Compound, Space group, Case, measured, Method, Remark, Result
CuAlTeS, Cc, "temperature: 600, bands: hse06, doping: 19", -, "Boltzmann transport with scattering in proportion to the density of states (r2SCAN's bands fitted to HSE06's, with spin-orbit coupling)", -, Seebeck coefficient at 600 K and an electron concentration of 10¹⁹ cm⁻³ (scattering rate proportional to the DOS) -339 uV/K; Seebeck coefficient at 600 K and a hole concentration of 10¹⁹ cm⁻³ (scattering rate proportional to the DOS) 270 uV/K
Ca2Pt2Ge, C2/c, -, -, "the Boltzmann equation for a metal (on r2SCAN's electron-phonon coupling, with PBEsol's spin-orbit correction)", -, "electron mean free path λ at 300 K (r2SCAN, with any SOC correction) 4.6 nm; resistivity due to electron-phonon scattering at 300 K 49.40 μΩ-cm; electrical resistivity of a square nanowire 8 nm wide at 300 K (r2SCAN, with any SOC correction) 44.2 μΩ-cm; electron transport relaxation time τtr at 300 K (Drude model, r2SCAN, incl. any SOC correction) 9.7 fs; ratio of worst-direction to best-direction resistivity in r2SCAN, after any SOC correction 5.67; r2SCAN electron-phonon resistivity at 300 K in the lowest-resistivity direction, including any SOC correction 22.65 μΩ-cm"
CdAlSbS, R3m, -, -, "HSE06 with spin-orbit coupling where it matters, at 300 K", -, electron density-of-states effective mass (HSE06) 0.18 m_0
BaCu2S2, Pnma, -, -, TASK, -, calculated TASK lowest direct band gap minus fundamental band gap 0.00 eV
TmOF, P2_1/c, -, -, HSE, 4f levels left out, calculated VBM–CBM gap 6.65 eV
ScSb3Te6, R-3m, "temperature: 900, carriers: electrons, doping: 19", -, "AMSET, without screening, in r2SCAN with spin-orbit coupling", -, n-type carrier mobility at 900 K computed with AMSET 10 cm2/V·s; AMSET thermopower at n = 10¹⁹ cm⁻³ and T = 900 K -471 uV/K; maximum n-type power factor at 900 K (AMSET) 16.5 μW/(cm K²)
TlSn4Se8, R-3m, -, -, r2SCAN+rVV10, -, net magnetization 0.00 μ_B/atom
La4SiO2, R-3m, -, -, r2SCAN+rVV10, -, second-highest principal plasma energy divided by the highest 1; planar-surface αs 45 %; visible light transmittance of a film 200 nm thick 0.00 %; plasmonic quality factor −ε1/ε2 at 555 nm 0.47; optical reflectance for 555 nm light 53 %; absolute reflectance anisotropy between polarizations at 555 nm 8 points
CdBeTe2, P-4m2, -, -, "r2SCAN+rVV10 with independent particles and HSE06's gap, where absorption reaches 1 per μm", "by direct transitions alone, 0.20 eV above the indirect gap", threshold energy hν for an absorption coefficient of 1 per micron 2.55 eV
Er2GeSi2, Immm, (121) surface, -, r²SCAN, -, surface formation energy 1.12 J m⁻²
Dy2HfS5(103), Pnma, -, -, r²SCAN, -, surface formation energy 0.71 J m⁻²
wurtzite cadmium sulphide, P6_3mc, temperature: 300, thermal conductivity 16 W/(m K) (300 K), Boltzmann equation in PBEsol, -, "directionally averaged lattice thermal conductivity κl at 300 K from the phonon BTE with PBEsol force constants 12.61 W m-1 K-1; phonon thermal conductivity κph in the direction where it is lowest, from the Boltzmann equation with the PBEsol functional at 300 K 12.22 W m-1 K-1; ratio of highest to lowest directional lattice thermal conductivity at 300 K from the Boltzmann transport equation with PBEsol 1.10; average fractional linewidth Γ/ω at T = 300 K from the phonon BTE with PBEsol force constants 0.78 %; coherence fraction κC/κL at 300 K (PBEsol, BTE) 0.33 %"
CdAlSbTe, R3m, -, -, HSEsol, without LO-TO splitting, maximum zone-center phonon frequency (no LO-TO splitting) 311 cm⁻¹
Th5AsS4, Immm, -, -, "the Boltzmann equation for a metal (r2SCAN, scaled by Ziman's formula, with PBEsol's spin-orbit correction)", -, phonon contribution to the resistivity at 77 K from Ziman's formula with the r2SCAN functional and any spin-orbit coupling (SOC) correction 3.65 μΩ-cm
SmMnSbO, P4/nmm, -, -, r²SCAN, without scattering by spins, "r2SCAN phonon thermal conductivity in the a direction at 300 K from Boltzmann transport theory 7.33 W m-1 K-1; BTE-calculated b-direction phonon thermal conductivity κph at 300 K in r2SCAN 7.33 W m-1 K-1; c-axis phonon thermal conductivity κph at T = 300 K (Boltzmann transport equation, r²SCAN meta-GGA) 2.90 W m-1 K-1; average lattice thermal conductivity κL at 300 K without isotope scattering (Boltzmann transport equation, r2SCAN) 5.93 W m-1 K-1; largest principal value of the r2SCAN BTE lattice thermal conductivity tensor at 300 K 7.33 W m-1 K-1"
SrAg3F6, P2_1/c, -, -, HSE, -, calculated VBM–CBM gap 1.63 eV